Simulation summary

- hexagonal KZnP (P6_3/mmc), (0001) plane strained biaxially by +1%: r²SCAN mean atomic volume 24.3 Å^3/atom [expt.: unstrained KZnP (P63/mmc): volume = 24.48 Å³/atom (diffraction)]
- LiMn2Te4 (Fd-3m): SevenNet-0 (machine-learned potential) mean atomic volume 27.6 Å^3/atom
- tetragonal ordered InP0.5As0.5 (P-4m2): PET-OMat-S (machine-learned potential) mean atomic volume 28.0 Å^3/atom
- cubic boron nitride (BN) (F-43m): CHGNet 0.3.0 (machine-learned potential) mean atomic volume 5.9 Å^3/atom [expt.: volume = 5.91 Å³/atom (diffraction)]